Calculated properties

Ga4AlAsPSb3 (space group Cm, No. 8) was studied in GGA-PBE, where its volume equals 26.6 Å³/atom.
Within GGA-PBE, InGaAlP3 (space group Cm, No. 8) (under 2 GPa pressure) is found to have a lowest optical phonon at the zone centre (negative if imaginary) of 78.26 cm⁻¹, a mean electronic relative permittivity of 9.738 and a long-wavelength refractive index (mean over directions) of 3.121.
ScSbSe2Te (space group R3m, No. 160) was studied in PBE+D3(BJ), where its lattice constant a equals 3.983 Å, its lattice constant c equals 28.63 Å, its density equals 5.728 g/cm³, its mean distance to the nearest neighbour equals 2.791 Å, its shortest distance from Te to its first shell of neighbours equals 2.837 Å and its longest distance from Te to its first shell of neighbours equals 2.837 Å.
Within PET-OMat-S (machine-learned potential), ScInN2 (space group P3m1, No. 156) (remark: without LO-TO splitting) is found to have a highest zone-center phonon frequency of 557 cm-1.
Within PET-OMat-S (machine-learned potential), MoAs2 (space group Pa-3, No. 205) is found to have an energy relative to the C2/m structure of 621.8 meV/atom.
Within GGA-PBE, Mg2AsF (space group R3m, No. 160) is found to have a lowest optical phonon at the zone centre (negative if imaginary) of -144.7 cm⁻¹.
Within GGA-PBEsol, α-Hf is found to have a volume of 21.6 Å³/atom. As measured, it has a volume of 22.38 Å³/atom (diffraction).
Within GGA-PBEsol, BaSr3F8 (space group R-3m) (+1% biaxial strain in the (0001) plane) is found to have an energy relative to the unstrained cell of 0.821 meV/atom and a mean in-plane stress, positive in tension of 1.083 GPa.
Pt3Zn5 (space group Pmm2, No. 25) (+0.75% equibiaxial strain in (001)) was studied in GGA-PBE, where its longest distance from Zn to its first shell of neighbours equals 2.898 Å and its strain normal to the (001) plane equals -0.716 %.
FeTaO4 (space group Cmm2, No. 35) was studied in HSE06 (remark: not the ground state), where its calculated band gap equals 2.84 eV.
Within r²SCAN, Ni3Cu3Al2 (space group Pmm2, No. 25) (in the Ni3Cu3Sn2 lattice) is found to have a mean distance to the nearest neighbour of 2.618 Å and a mean distance from the Al site to its 12 nearest neighbours of 2.658 Å.
Within PET-OMat-S (machine-learned potential), Li2InSb (space group P4/mmm, No. 123) (remark: without LO-TO splitting) is found to have a highest zone-center phonon frequency of 279 cm-1.
half-Heusler HfNiSn (space group F-43m, No. 216) was studied in GGA-PBEsol, where its volume equals 18.4 Å³/atom. As measured, it has a volume of 18.77 Å³/atom (diffraction).
Within GGA-PBE, a freestanding sheet of BN (-2.4% uniaxial strain along the shortest lattice vector) is found to have an electron affinity of 1.20 eV.
Within GGA-PBEsol, La2NiAl8 (space group P4/mmm, No. 123) (+2.25% shear deformation between [001] and [110]) is found to have a density of states within about 0.4 eV of the Fermi level of 0.396 states/eV per atom.
CdZnS2 (space group P-4m2, No. 115) was studied in PET-OMAD-S (machine-learned potential), where its lowest optical phonon at the zone centre (negative if imaginary) equals 69.82 cm⁻¹.
BaPbZrHfO6 (space group P4mm, No. 99) (under 5 GPa pressure) was studied in GGA-PBEsol, where its volume equals 13.9 Å³/atom.
WMoS2Se2 (space group P-6m2, No. 187) (+1.5% equibiaxial strain in (0001)) was studied in PBE+D3(BJ), where its strain normal to the (0001) plane equals -0.519 %.
Within MS2, CuSbTe2 (space group R-3m) is found to have a density of states within about 0.2 eV of the Fermi level of 0.332 states/eV per atom and a mean Fermi velocity of 8.526 10⁵ m/s.
Within r²SCAN, cubic CdTe is found to have a volume of 35.0 Å³/atom. When it is measured, the volume is 34.01 Å³/atom (diffraction).
Within r²SCAN, K3TaO8 (space group I-42m, No. 121) (+0.75% equibiaxial strain in (001)) is found to have a volume of 15.2 Å³/atom.
Within r²SCAN, Y4Ti3SnO14 (space group R-3m) (+4.5% shear strain between [1-100] and [11-20]) is found to have a mean distance to the nearest neighbour of 2.024 Å, a shortest distance from Sn to its first shell of neighbours of 2.027 Å and a longest distance from Sn to its first shell of neighbours of 2.071 Å.
PtPdSi2 (space group Pmn2_1, No. 31) (-3% strain applied along the [010] axis) was studied in GGA-PBE, where its density of states within about 0.2 eV of the Fermi level equals 0.246 states/eV per atom.
Co2OSeI2 (space group Pmm2, No. 25) was studied in rev-vdW-DF2, where its density of states within about 0.2 eV of the Fermi level equals 1.019 states/eV per atom, its spin polarisation near the Fermi level equals -55.49 % and its largest spin moment on one atom equals 0.854 μB.